Calculated properties

| Formula | Symmetry | System | Functional | Result | measured |
|---|---|---|---|---|---|
| Cs8Sb2O9 | P-1 | interstitial O | r2SCAN | binding energy E$_{b}$ of one inserted O atom 1.22 eV; relaxation volume of one O interstitial 7.4 Å3; M$_{tot}$(host cell + one O atom) − M$_{tot}$(host cell) 0.00 μ_B | - |
| AuBa | Pm$\bar{3}$m | - | PBE | mean atomic volume 32.5 Å³ per atom | AuBa (Pnma): volume 32.83 Å³/atom (diffraction) |
| BaIrPt$_{2}$Th$_{2}$ | Cmcm | - | PBE | enthalpy of formation -0.90 eV atom⁻¹ | - |
| SiHMe(N1CCC1)2, 150 °C | - | - | B3LYP-D3(BJ) saddle energies with OrbMol vibrations in transition-state theory and a hole-coating simulation | log10 of the dose required to coat the hole (Pa·s) 3.12; log10 of the fractional coverage θ on the less reactive surface -9.34 | - |